ZrPb2 (space group Fddd)
functional: SevenNet-l3i5 (machine-learned potential)
volume: 27.7 Å³ per atom

BiVH6 (space group R-3, #148)
functional: PBEsol
volume: 10.0 Å³ per atom

BaBe2ZnB2O6F2 (space group P-3), at 4 GPa
functional: r2SCAN
volume: 9.7 Å³ per atom

BeHgPbSe4 (space group Ama2, #40)
functional: r2SCAN
volume: 26.9 Å³ per atom

Sc2InS (space group R-3m, #166), -1.5% strain applied along the [1-100] axis
functional: HSE06
volume: 20.6 Å³ per atom

Hf5Zn4Al (space group P4/mmm, #123)
functional: r²SCAN+SOC
volume: 17.8 Å³ per atom

C5H4N2O3S2 (space group P-1, #2)
functional: SevenNet-0+D3(BJ) (machine-learned potential)
volume: 10.9 Å³ per atom
experiment: volume = 11.38 Å³/atom (293 K, diffraction)

Nb3Si5C8 (space group P3m1, #156)
functional: PBEsol
volume: 11.7 Å³ per atom

Mg2Hf2SbAs (space group Cmcm), -0.5% biaxial strain in the (001) plane
functional: PET-OMat-S (machine-learned potential)
volume: 21.7 Å³ per atom

Nb3SnTe6 (space group P6_322, #182)
functional: PBEsol
volume: 28.2 Å³ per atom

ScPdNiGa (space group F-43m, #216)
functional: MACE-MPA-0 (machine-learned potential)
volume: 15.2 Å³ per atom

Co5Cu2Ag7 (space group P4/mmm, #123)
functional: MACE-MPA-0 (machine-learned potential)
volume: 14.7 Å³ per atom

AgCuZnGeTe4 (space group I-4, #82), biaxially strained by -2% in the (001) plane
functional: PBEsol
volume: 27.6 Å³ per atom

Pd6AuCu (space group P4/mmm, #123), -1.2% strain applied along the [001] axis
functional: HSE06
volume: 14.9 Å³ per atom

MgHg4STe4 (space group Imm2, #44)
functional: r2SCAN
volume: 32.8 Å³ per atom

Cu3TlS6 (space group Cmmm, #65)
functional: MS-B86bl
remark: doubtful: it relaxed to a cell whose proportions differ from the given one's by over 8%
volume: 19.4 Å³ per atom

AgCuHgGeSe4 (space group Ama2, #40), -1.2% strain applied along the [100] axis
functional: r2SCAN
volume: 25.1 Å³ per atom

Cd3In2Al (space group Cmmm, #65), biaxially strained by -3.6% in the (001) plane
functional: PET-MAD-S 1.6 (machine-learned potential)
volume: 22.4 Å³ per atom

UIr2Si2 (space group P4/nmm, #129)
functional: PBEsol
remark: not the ground state
volume: 16.1 Å³ per atom
experiment: volume = 16.25 Å³/atom (diffraction)

ordered TiSi0.5Ge0.5 (space group Pmmm, #47)
functional: rev-vdW-DF2
volume: 15.5 Å³ per atom

bcc In
functional: PBEsol
volume: 25.9 Å³ per atom
experiment: In (I4/mmm): volume = 26.14 Å³/atom (diffraction)

MnNbO3 (space group R-3c, #167), ferromagnetic configuration
functional: PBEsol
volume: 11.4 Å³ per atom

Sr2Bi2O7 (space group Imma, #74)
functional: r2SCAN
volume: 15.2 Å³ per atom

NbSTe (space group Cm, #8), pressurized to 3 GPa
functional: rVV10
volume: 22.9 Å³ per atom

Ni6Cu5Al (space group Immm)
functional: EAM (force field)
volume: 11.6 Å³ per atom

BaSiO3 (space group P2_12_12_1, #19), biaxially strained by -2.4% in the (001) plane
functional: PBEsol
volume: 15.4 Å³ per atom

Ti3CoPt2Si3 (space group P3m1, #156), biaxially strained by -1% in the (0001) plane
functional: PBEsol
volume: 15.9 Å³ per atom

CuS (space group C2/m, #12)
functional: PET-MAD-S 1.6 (machine-learned potential)
volume: 15.5 Å³ per atom
experiment: CuS (P63/mmc): volume = 16.96 Å³/atom (295 K, diffraction)

AgCu2Sn4 (space group R-3m, #166)
functional: HSE06
volume: 21.6 Å³ per atom

C10H3Br2Cl2IN2 (space group P1, #1), pressurized to 2 GPa
functional: r²SCAN+rVV10
volume: 14.4 Å³ per atom
experiment: C10H3Br2Cl2IN2 (P1) at ambient pressure: volume = 16.71 Å³/atom (110 K, diffraction)

Sn2TiTe2Se4 (space group C2/m, #12), biaxially strained by -3% in the (001) plane
functional: rev-vdW-DF2
remark: doubtful: it relaxed to a cell whose proportions differ from the given one's by over 8%
volume: 26.4 Å³ per atom

Sr2UPbO6 (space group Fm-3m, #225)
functional: SevenNet-l3i5 (machine-learned potential)
volume: 17.9 Å³ per atom